CaPd2AgZn2 (space group P-3m1, trigonal) was studied in PBEsol, where its formation energy equals -0.42 eV per atom. Mn2GeSe4 (space group Cmmm, orthorhombic) was studied in HISS (remark: not the ground state; doubtful), where its calculated band gap equals 0.75 eV. Within DSH, Al2GaB2P5 (space group Cm, monoclinic) (uniaxial strain ∥ [010]: +1.5%) is found to have a calculated smallest direct gap of 1.406 eV. Within PET-OMAD-S (machine-learned potential), PbGeSi2O8 (space group Immm, orthorhombic) (remark: without LO-TO splitting) is found to have a highest zone-center phonon of 850 cm⁻¹. InAl2Sb3 (space group I-4m2, tetragonal) was studied in r2SCAN, where its elastic constant C33 equals 77.57 GPa, its elastic constant C44 equals 36.50 GPa, its Poisson's ratio (Hill average) equals 0.266, its Vickers hardness (empirical estimate) equals 4.336 GPa, its longitudinal speed of sound in a polycrystal equals 4.368 km/s and its transverse speed of sound in a polycrystal equals 2.467 km/s. beta-indium(II) selenide (uniaxial strain ∥ [11-20]: -0.5%) was studied in r2SCAN+D3(BJ), where its lattice constant c equals 16.98 Å, its density equals 5.434 g/cm³, its mean distance to the nearest neighbour equals 2.641 Å, its shortest distance from Se to its first shell of neighbours equals 2.641 Å, its longest distance from Se to its first shell of neighbours equals 2.643 Å and its mean transverse strain equals 0.130 %. As measured, unstrained InSe (P63/mmc) has a = 4, c = 16.62 Å (powder, X-ray diffraction). As measured, unstrained InSe (hexagonal, P63/mmc) has a density of 5.55 g/cm³. Ba2HfZrO6 (space group Fm-3m, cubic) (-2% isotropic strain within the (001) plane) was studied in MACE-MPA-0+D3(BJ) (machine-learned potential), where its volume equals 14.5 Å³ per atom. Pb5SSe2Te2 (space group R3m, rhombohedral) was studied in LDA, where its formation energy equals -0.48 eV per atom. Within optB88-vdW, SrCuO2 (space group Cmcm) (at 7.5 GPa) is found to have a volume of 13.7 Å³ per atom. PtTeI2 (space group P21/m, monoclinic) was studied in rev-vdW-DF2, where its electron effective mass equals 0.38 electron masses. NaTlS (space group P3m1, trigonal) was studied in HLE17, where its electron effective mass equals 0.31 electron masses. Within HSE06, Cu3Sn (space group P63/mmc, hexagonal) (remark: without LO-TO splitting) is found to have a highest zone-center phonon of 204 cm⁻¹.